Calculated properties

compound	space group	system	experimental value	functional	remark	static permittivity
monoclinic AgGaS2	C2/m, no. 12	-	AgGaS2 (chalcopyrite, I-42d): static permittivity = 8.37	DFT (PBEsol)	doubtful: it relaxed to a cell whose proportions differ from the given one's by over 8%	13
orthorhombic Rb3ClIBr	Imm2, no. 44	-	-	DFT (PBEsol)	-	6
MgGa2HfO6	R3	-	-	DFT (r2SCAN)	-	15
monoclinic K2CaCl4	C2/m, no. 12	-1% (010) biaxial strain	-	DFT (PBEsol)	-	7
rhombohedral K2TaNbO6	R3, no. 146	-	KTa0.50Nb0.50O3 (alloy): static permittivity = 290 (at 12.5 GHz, 350 nm film on R-plane sapphire, resonant cavity)	DFT (r2SCAN)	-	11
tetragonal B2PAs	I-42d, no. 122	uniaxially strained by -4.5% along [110], zero transverse strain	-	DFT (PBEsol)	doubtful	10
orthorhombic Mg2TeO5	Cmcm, no. 63	-	-	r2SCAN+D3(BJ)-ATM	-	9
cubic SrTiO3	Pm-3m, no. 221	-	static permittivity = 340 (cubic perovskite, ceramic, THz time-domain spectroscopy)	LDA+U	-	117
monoclinic Cd2GeSiAs2P2	C2, no. 5	-	-	DFT (PBEsol)	doubtful	16
monoclinic NaBaBO3	C2/m, no. 12	-	-	DFT (PBEsol)	-	11
tetragonal CsK2AsO4	I-42m, no. 121	pressure: 10 GPa	-	DFT (PBEsol)	-	9
tetragonal Cs2GeCl5I	I4mm, no. 107	-	-	r2SCAN+D3(BJ)	-	6
tetragonal CdAs2	P43212, no. 96	-	CdAs2 (I4122): static permittivity = 17 (in the basal plane, 295 K, far-infrared reflectivity)	DFT (PBEsol)	doubtful: the k-mesh, or the interpolation on it, may be too coarse	15
monoclinic CsH2N	Cm, no. 8	-1% (100) biaxial strain	-	DFT (r2SCAN)	-	14
Cs2RbAlF6	Fm-3m	-	-	DFT (PBEsol)	-	9
orthorhombic SrPdH4	Immm, no. 71	shear strain of +3% between the [001] and [100] directions	-	DFT (PBEsol)	-	12